K2CuSb (Cmcm) was studied in DFT (PBE), where its cell volume per atom equals 33.5 Å³/atom.
Within revTPSS, simple cubic elemental tin (remark: doubtful) is found to have a DOS near EF (about ±0.4 eV) of 0.541 states/eV per atom.
Within DFT (PBEsol), MoB2 (molybdenum diboride) (P6_3/mmc, no. 194) ((11-20) in-plane biaxial strain of +3%) is found to have a DOS near EF (about ±0.2 eV) of 0.217 states/eV per atom, an E(ε) − E(0) of 35.29 meV atom⁻¹ and an average in-plane stress (tensile positive) of 19.79 GPa.
FeIrNi2 (Pmm2, no. 25) was studied in DFT (PBE), where its net magnetization equals 1.11 μB/atom.
Within DFT (PBEsol), YScTa2O8 (P2) (remark: doubtful) is found to have a directional harmonic mean hole mass ⟨1/mh*⟩⁻¹ of 2.694 m₀.
Within DFT (PBEsol), Ba4Co2P3Cl3 (C2/m) is found to have a ⟨dNN⟩ (Co site, 2-fold coordination) of 2.080 Å.
AlAsIn2Sb2 (Imm2, no. 44) (at a pressure of 3 GPa) was studied in DFT-LDA, where its cell volume per atom equals 27.8 Å³/atom.
Within DFT (PBEsol), CoNiSi4 (P4/mmm, no. 123) ((001) in-plane biaxial strain of -2%) is found to have a min. optical phonon freq. at Γ (imag. as negative) of 197.3 1/cm.
Within DFT (PBEsol), Cl3CsCu2 (Cmcm, no. 63) is found to have a cell volume per atom of 25.5 Å³/atom. In the lab, it shows a volume of 26.32 Å³/atom (diffraction).
otavite (cadmium(II) carbonate) ((10-10) in-plane biaxial strain of +1.5%) was studied in DFT (PBE), where its directional harmonic mean hole mass ⟨1/mh*⟩⁻¹ equals 1.752 m₀, its E(ε) − E(0) equals 1.732 meV atom⁻¹ and its average in-plane stress (tensile positive) equals 1.748 GPa.
Ba2O6SnTi (P4/mmm, no. 123) (+1.5% [100] uniaxial strain) was studied in DFT (PBE), where its calculated direct band gap equals 2.110 eV.
wurtzite aluminium nitride was studied in DFT (PBE), where its directional harmonic mean hole mass ⟨1/mh*⟩⁻¹ equals 0.679 m₀.
Within DFT (PBE), ordered Hf0.5Zr0.5S2 (I-4m2, no. 119) is found to have a cell volume per atom of 24.3 Å³/atom.
L11 CuPt (R-3m) (on the lattice of NiPt) was studied in DFT-LDA, where its DOS near EF (about ±0.2 eV) equals 0.429 states/eV per atom and its ⟨vF⟩ equals 7.292 10⁵ m/s.
Within SevenNet-0 (machine-learned potential), ordered Mg1.5Zn0.5SiO4 (R-3m, no. 166) ((0001) in-plane biaxial strain of +2.4%) is found to have a cell volume per atom of 10.1 Å³/atom.
BaSrZnAs2 (P3m1) was studied in PET-MAD-S 1.6 (machine-learned potential), where its cell volume per atom equals 29.4 Å³/atom.
Within rSCAN, Co6NbW (P-6m2, no. 187) is found to have a DOS near EF (about ±0.2 eV) of 0.887 states/eV per atom.
Within MEAM (force field), CoMn (P4/mmm, no. 123) ((110) in-plane biaxial strain of -2%) is found to have a cell volume per atom of 11.3 Å³/atom.
C3CrMoTa (P3m1, no. 156) ((0001) in-plane biaxial strain of +2%) was studied in PW91, where its net magnetization equals 0.29 μB/atom.
FeO2TaTe2 (P2/m, no. 10) was studied in PET-OMat-S (machine-learned potential), where its cell volume per atom equals 18.8 Å³/atom.
CCrS (Pmn2_1, no. 31) was studied in DFT (PBEsol), where its DOS near EF (about ±0.2 eV) equals 0.642 states/eV per atom.
delafossite CuInO2 (at a pressure of 1.5 GPa) was studied in r2SCAN meta-GGA, where its calculated direct band gap equals 1.199 eV.
KO3Br (R3m) (-3% biaxial strain in the (0001) plane, other dimensions held) was studied in DFT (PBE), where its calculated VBM–CBM gap equals 3.71 eV.
Within vdW-DF-C09, AuBi2Ni (P-3m1, no. 164) (using the PdNiBi2 cell parameters) is found to have a DOS near EF (about ±0.2 eV) of 0.422 states/eV per atom and a ⟨vF⟩ of 6.892 10⁵ m/s.